DFT results

optB88-vdW run on orthorhombic InSc₂N₃ in Immm, No. 71, (001) face, slab thickness = 9.6 Å finished: calculated energy band gap = 0.65 eV
HSE06@PBE run on 4H-SnS2 in P63mc, sheet, 1 layer finished: calculated energy band gap = 2.37 eV; vs experiment: bulk SnS2 (4-layer polytype, P63mc): band gap = 2.22 eV (optical absorption)
PBE+D3 run on Al3As2P in Cmc21 finished: calculated energy band gap = 1.87 eV
SCAN run on monoclinic MgMnS₂ in Cm, No. 8, (010) face, slab thickness = 7.3 Å (remark: not the ground state) finished: calculated energy band gap = 1.50 eV
HSEsol run on tetragonal titanium dioxide (TiO₂) in P4₂/nmc, No. 137 finished: calculated energy band gap = 3.92 eV; vs experiment: TiO2 (phase not stated): band gap = 3.05 eV (at T above 800 K)
HSE06 hybrid DFT run on trigonal Mn₂P₂As₃Cl₃ in P31m, No. 157 finished: calculated energy band gap = 0.00 eV
DFT (PBEsol) run on monoclinic bismuth(III) selenide (Bi₂Se₃) in C2/m, No. 12 (remark: doubtful: the gap is so narrow that the bands may be crossed or inverted) finished: calculated energy band gap = 0.09 eV; vs experiment: Bi2Se3 (tetradymite, R-3m): band gap = 0.27 eV (298 K)
HSE06@PBE run on monoclinic Cd₃HgCl₅Br₃ in Cm, No. 8, sheet, 1 monolayer finished: calculated energy band gap = 3.88 eV
vdW-DF-cx run on rhombohedral ScInAl₂O₆ in R3, No. 146 finished: calculated energy band gap = 3.35 eV
HSE06 hybrid DFT run on RuSbS in P21/c, (001) surface, 5.7 Å film finished: calculated energy band gap = 0.00 eV
HSE06@PBE run on chalcopyrite BeSnP₂ finished: calculated energy band gap = 1.52 eV
HSE06 hybrid DFT run on tetragonal YScInN₃ in I4mm, No. 107 finished: calculated energy band gap = 1.75 eV
PBE0@PBE run on rock-salt quicklime in Fm3̄m, No. 225 finished: calculated energy band gap = 6.39 eV; vs experiment: optical gap = 6.9 eV (at an unstated temperature)
HSE03 run on trigonal Pt₄SeS₇ in P3m1, No. 156, sheet, 1 monolayer finished: calculated energy band gap = 2.25 eV
LDA (VWN) run on trigonal Sc₂Ge₂SeS₄ in P3m1, No. 156 finished: calculated energy band gap = 0.87 eV
DFT (PBEsol) run on TaS4 in P4/mcc finished: calculated energy band gap = 0.00 eV